Calculated properties

[HSE] ilmenite-type ZnSnO3 (space group R-3), +1.5% shear strain between [11-20] and [0001]: computed smallest direct gap = 3.362 eV, median ħω of optical transitions = 10.54 eV [expt.: unstrained ZnSnO3 (R-3): optical gap 3.7 eV (at an unstated temperature, by optical absorption)]
[optPBE-vdW] rhombohedral N2 Nb1 Ti1 (space group #166): DOS within ~0.2 eV of EF = 0.452 states/eV per atom, mean magnitude of the group velocity on the Fermi surface = 6.868 10⁵ m/s
[MACE-MPA-0 (machine-learned potential)] orthorhombic Ag1 K7 O4 (space group #44): cell volume per atom = 25 A^3/atom
[GGA-PBEsol] tetragonal Cd6 La1 Sc1 (space group #123), +1.6% biaxial strain in the (001) plane: cell volume per atom = 22 A^3/atom
[HSE] Pd7Cd (space group Fm-3m), -2.4% biaxial strain in the (110) plane: DOS within ~0.2 eV of EF = 1.024 states/eV per atom, strain energy Es = 12.00 meV atom⁻¹, average in-plane stress (σxx + σyy)/2 (tensile > 0) = -5.342 GPa
[optPBE-vdW] BeCdGe2As4 (space group I-42m): computed bandgap energy = 0.0 eV
[r²SCAN] trigonal Cd1 Mg5 S5 Se1 (space group #156): lowest zone-center optical phonon frequency (negative if imaginary) = 36.68 cm^-1
[HSE] GaSe2 (space group P1), +1.6% uniaxial strain along [100]: computed smallest direct gap = 1.560 eV, directional harmonic mean hole mass ⟨1/mh*⟩⁻¹ = 0.875 m0
[PET-OMAD-S (machine-learned potential)] orthorhombic Ag2 Ge1 Se3 Te1 Zn1 (space group #38): transverse elastic wave velocity in the polycrystal = 1.499 km s⁻¹, θD from elastic constants = 171.0 K
[PET-OMat-S (machine-learned potential)] tetragonal Sb1 Se3 Sm4 (space group #139), -2% biaxial strain in the (001) plane: cell volume per atom = 26 A^3/atom
[HSE06+D3(BJ)] monoclinic ordered VZrSe₃.₅Te₀.₅ (space group #6): magnetization M = 0.2 μB/atom
[BLYP] tetragonal Cu1 Ta5 (space group #123): DOS within ~0.2 eV of EF = 1.069 states/eV per atom
[SevenNet-0 (machine-learned potential)] BaAl2SnO6 (space group P4/mmm): cell volume per atom = 11 A^3/atom
[GFN1-xTB (tight binding)] rhombohedral ordered ZrSi₂.₅Ge₁.₅C₂ (space group #160), at 1 GPa: computed bandgap energy = 0.0 eV
[DFT-LDA] InAl4AsPSb3 (space group P1), P1 order with 80% unlike pairs (remark: doubtful: it includes the strain energy of another functional's geometry): formation energy from the elements = -0.2 eV atom⁻¹
[SG4] monoclinic Ag8 Cu1 (space group #12), +4.5% biaxial strain in the (100) plane, other dimensions held: DOS within ~0.2 eV of EF = 0.277 states/eV per atom